Simulation summary

Nd2SbTe3 [P4mm]
functional: r²SCAN+rVV10
average volume per atom: 30.1 Å³/atom

Hg₃Li₅ [R3̄m, rhombohedral]
functional: r²SCAN+rVV10
average volume per atom: 17.0 Å³/atom

MgPbSe₂ [R3̄m, rhombohedral]
functional: rev-vdW-DF2
average volume per atom: 25.0 Å³/atom

RuP4 [C2/m]
functional: r2SCAN
average volume per atom: 16.0 Å³/atom
observed: RuP4 (P-1): volume 15.44 Å³/atom (diffraction)

Cs4LuSc3O8 [P1]
functional: r2SCAN
average volume per atom: 21.5 Å³/atom

B₄HoTa [P6/mmm, hexagonal]
functional: r2SCAN
average volume per atom: 10.2 Å³/atom

BC₂La₂ [I4/mmm, tetragonal]
functional: PBE
average volume per atom: 17.4 Å³/atom

AgBa₂O [Cmme, orthorhombic]
functional: r²SCAN+rVV10
average volume per atom: 33.9 Å³/atom

ordered Cs₀.₅Li₀.₅N₃ [Cmcm, orthorhombic]
functional: r²SCAN+rVV10
average volume per atom: 18.6 Å³/atom

F₄O₁₂Te₇ [P1, triclinic]
functional: r²SCAN+rVV10
average volume per atom: 14.9 Å³/atom

B₄LiNb [Pmmm, orthorhombic]
functional: PBE
average volume per atom: 8.9 Å³/atom

Li5PaO5 [C2/m]
functional: r2SCAN
average volume per atom: 11.5 Å³/atom

ordered Sr₀.₅Ca₀.₅HF [P2₁/m, monoclinic]
functional: optB86b-vdW
average volume per atom: 13.9 Å³/atom

HPd [P6₃mc, hexagonal]
functional: r2SCAN
average volume per atom: 9.3 Å³/atom
observed: HPd (Fm-3m): volume 8.52 Å³/atom (diffraction)

B₄Ru₄ScY [F222, orthorhombic]
functional: r2SCAN
average volume per atom: 13.9 Å³/atom

RbAg2P4 [I4/mmm]
functional: r2SCAN
average volume per atom: 22.7 Å³/atom